Simulation summary

Formula	Space group	Case	experiment	Functional	Remark	Calculated E_g [eV]
orthorhombic ScNbO₄	Pnc2	with the lattice vectors of AlNbO₄	ScNbO4 (P2/c): optical gap = 4.8 eV (from a fit with excitons, not a Tauc plot, at room temperature, by diffuse reflectance, on a powder)	HISS	-	5.57
orthorhombic TiTaMnRu	Cmm2	-	-	r2SCAN+rVV10	-	0.00
rhombohedral Al₄BP₅	R3m	-	-	evGW0@PBEsol	-	2.05
cubic Au₃VTe₄	P4̄3m	-	-	HISS	-	1.02
orthorhombic CuGe₂P₃	Imm2	-	CuGe2P3 (phase not stated): band gap = 0.9 eV (298 K)	HSE	doubtful	0.46
tetragonal LiGaS₂	I4̄2d	-	LiGaS2 (orthorhombic Pna21): band gap = 4.15 eV (single crystal, optical absorption)	B3LYP	-	4.28
tetragonal Ag₂CdPbTe₄	I4̄2m	-	-	HSE03	-	0.00
orthorhombic ordered Cd₀.₇₅Zn₀.₂₅Se	Amm2	shear strain of +2.4% between the [010] and [100] directions	-	DFT-LDA	-	0.46
tetragonal Cs₂Mg₂PBi	P4mm	-	-	B3PW91	-	1.78
tetragonal ordered Cd₀.₂₅Hg₀.₅Zn₀.₂₅Te	P4̄m2	-	-	B1WC	-	0.67
In4AlAs4Sb	R3m	+0.75% shear strain between [1-100] and [11-20]	-	HISS	-	0.91
hexagonal NaRbTe	P6̄2m	-	-	DD-RSH-CAM	-	2.16
monoclinic ordered Zr₀.₅Ti₀.₅Se₂	P2/m	-	-	HSE06+D3(BJ)	doubtful: the gap is so narrow that the bands may be crossed or inverted	0.07
monoclinic Nb₁₀CoRh	C2/m	+3% biaxial strain parallel to (100), zero out-of-plane strain	-	HSE	-	0.00
tetragonal Ti₄ZrN₄	I4/m	-3% equibiaxial strain in (001)	-	GGA-PBEsol	-	0.00
monoclinic ordered LiAl₀.₅Ga₀.₅I₄	C2	-	-	r2SCAN+D3(BJ)	-	3.15